Crystal & Symmetry & System & Functional & Remark & Result & measured \\
\hline
Zr5N4 & C2/m & - & DFT (r2SCAN) & - & net magnetic moment 0.0 μB per atom & - \\
magnesium orthoarsenate & Cmce, #64 & - & r²SCAN+U & - & formation energy -2.3 eV per atom & Mg3(AsO4)2 (phase not stated): formation enthalpy -3059.8 kJ/mol (single crystal, 298.15 K) \\
Zn$_7$Rh(O$_2$)$_8$ & P$\bar{1}$, #2 & - & DFT (r2SCAN) & - & formation energy -0.8 eV per atom & - \\
(111)-oriented antiperovskite Ni$_3$ZnC surface & - & spin-restricted & DFT (r2SCAN) & - & surface energy 2.0 J/m² & - \\
(100)-oriented CuGa$_3$As$_2$Te$_2$ surface & P$\bar{4}$m2, #115 & - & DFT (r2SCAN) & may be polar & surface energy 0.6 J/m² & - \\
platinum diselenide & R$\bar{3}$m, #166 & - & r²SCAN+rVV10 & - & formation energy -0.4 eV per atom & - \\
(100)-oriented PbTiO$_4$ surface & I4$_1$md, #109 & - & DFT (r2SCAN) & - & adsorption energy of NH3 on a metal or metalloid ion -1.42 eV & - \\
CdSc$_2$O$_4$ & Fd$\bar{3}$m, #227 & put: acceptor, on: cation, density: 19, kelvin: 700, level: hse06-edges & py-sc-fermi, on r²SCAN's energies with HSE06's band edges & or more & Fermi level at 700 K, above the valence-band top 1.82 eV & - \\
TbNi3Cu2 & P6/mmm & (10-10) surface & the study of adsorption in HSE06+D4 (starting from r²SCAN's structures) & - & adsorption energy of O by HSE06+D4 -2.13 eV; adsorption energy of N by HSE06+D4 -1.06 eV; adsorption energy of N less that of O by HSE06+D4 1.06 eV & - \\
SrGa$_4$O$_7$ & C2/c, #15 & neutral oxygen monovacancy, under oxygen-rich conditions & DFT (r2SCAN) & - & formation energy 4.0 eV & - \\
Zr$_4$AlN$_2$ & Cmcm, #63 & - & DFT (PBEsol) & - & density 6.43 g/cm³; energy above competing phases 44 meV/atom; states at Fermi level 0.38 per eV per atom & - \\
Ba3Dy4O9 & R32 & - & DFT (r2SCAN) & - & volume 17 Å³ per atom & Ba3Dy4O9 (R3): volume 17.13 Å³/atom (diffraction) \\
Ho$_2$O$_2$Se & P$\bar{3}$m1, #164 & - & DFT (r2SCAN) & - & electrons' distance to the next band at their edge 2.57 eV; holes' least distance to the next band, among the states near their edge 0.00 eV; hole mass in the lightest direction 0.52 mₑ; hole mass in the heaviest direction 4.53 mₑ; distance from the holes' edge to the other spin's 0.00 eV; holes' distance to the next band at their edge 0.00 eV & - \\
ZrCuSiAs-type LaMnAsO & P4/nmm & interstitial F & DFT (r2SCAN) & - & binding energy of one added F atom 2.35 eV; volume that one added F atom takes up 14.6 Å³; change of the cell's net moment with one F atom added 0.00 μB & - \\
Sc$_2$GaC MAX phase & - & - & hybrid DFT (HSE06) & - & theoretical band gap 0.0 eV & - \\
BaPb7Ti12O32 & Cm & (010) surface & r²SCAN+rVV10 & - & surface energy 1.2 J/m² & - \\
holmium orthovanadate & I4$_1$/a, #88 & - & hybrid DFT (HSE06) & 4f levels left out & theoretical band gap 4.3 eV & HoVO4 (I41/amd): band gap 3.79 eV (optical absorption) \\
HgSb2O6 & P-31m & neutral O vacancy, O-rich & DFT (r2SCAN) & - & formation energy 3.3 eV & - \\
Ga$_2$V$_3$O$_8$ & P6$_3$mc, #186 & - & DFT (r2SCAN) & - & net magnetic moment 0.0 μB per atom & - \\
Cu2HgIn2S5 & Cm & Rh on Hg's site & the study of a defect (r²SCAN, along one configuration coordinate) & - & width of the defect's emission band at half its height, at 300 K 0.24 eV; defect's Huang-Rhys factor 6.3 & - \\
CuHg$_2$InS$_4$ & I$\bar{4}$2m, #121 & - & DFT (r2SCAN) & - & formation energy -0.4 eV per atom & - \\
Ba$_2$ZnSi$_2$O$_7$ & C2/c, #15 & - & r²SCAN+rVV10 & - & formation energy -3.0 eV per atom & - \\
AgZn$_2$InTe$_4$ & I$\bar{4}$2m, #121 & - & r²SCAN+rVV10 & - & energy of the cheapest swap of two unlike atoms 0.17 eV & - \\
Ta$_4$C$_2$N & R$\bar{3}$m, #166 & - & DFT (PBEsol) & - & density 15.02 g/cm³; energy above competing phases 63 meV/atom; states at Fermi level 0.30 per eV per atom & - \\